DFT results

With r²SCAN, we obtain for ZnPdF6 (R-3) a modulus of rigidity (G) of 30 GPa and an elastic modulus of 72 GPa.
With r²SCAN, we obtain for molybdenum rhenium carbide (MoReC) (P6$_{3}$mc, no. 186) an atomic volume of 12 Å³ per atom.
Measurements on YAuSn (P63mc) find a volume of 22.87 Å³/atom (diffraction). Calculations on YAuSn intermetallic (P6$_{3}$mc, no. 186) (compare: structure) with PBEsol yield a volume calculated with the PBEsol functional of 22.79 Å³ per atom and a PBEsol formation energy of -0.895 eV atom⁻¹.
Calculations on gadolinium zinc silicide (Gd$_{2}$ZnSi$_{2}$) (P4/mbm, no. 127) with r²SCAN yield a maximum local magnetic moment of 7.13 μ_B, a volume magnetization μ$_{0M}$ of 0.00 T, an absolute value of the spin polarization at E$_{F}$ of 0.0 % and an E(lowest non-FM order) − E(FM) of -21.9 meV per magnetic atom.
With HSE06, we obtain for Li$_{5}$OCl$_{3}$ (P4/mmm, no. 123) a calculated energy gap of 6.5 eV.
Calculations on Hg$_{2}$Nb$_{3}$TeS$_{6}$ (P$\bar{6}$2m, no. 189) with r²SCAN yield a density ρ of 6.67 g/cm^3, a formation energy with respect to competing phases of 36 meV per atom, a crystal binding energy relative to isolated atoms of 4.26 eV atom⁻¹ and a D(E$_{F}$) of 0.49 per eV per atom.
With HSE06, we obtain for Lu$_{2}$Se$_{3}$ (lutetium(III) selenide) (P2$_{1}$/m, no. 11) a calculated energy gap of 1.6 eV.
Calculations on LiGdO2 (Pnma) with r²SCAN yield a net magnetization of 0.0 μB/atom.
As measured, W2C (P-3m1) has a formation enthalpy of -26.4 kJ/mol (298 K). With r²SCAN, we obtain for anti-CdI2-type tungsten semicarbide an E$_{form}$ of 0.1 eV atom⁻¹.
Calculations on KMnF$_{4}$ (potassium tetrafluoromanganate(III)) (I$\bar{4}$, no. 82) with PBE yield a net magnetization of 0.7 μB/atom.
Calculations on KNaNbOF$_{5}$ (P4/nmm, no. 129) with r2SCAN+rVV10 yield a B$_{0}$ of 38 GPa.
Calculations on cesium lithium vanadium fluoride (Cs$_{2}$LiVF$_{6}$) (I4/mmm, no. 139) with r2SCAN+rVV10 yield a density ρ of 4.67 g/cm^3, a formation energy with respect to competing phases of 26 meV per atom and a crystal binding energy relative to isolated atoms of 4.58 eV atom⁻¹.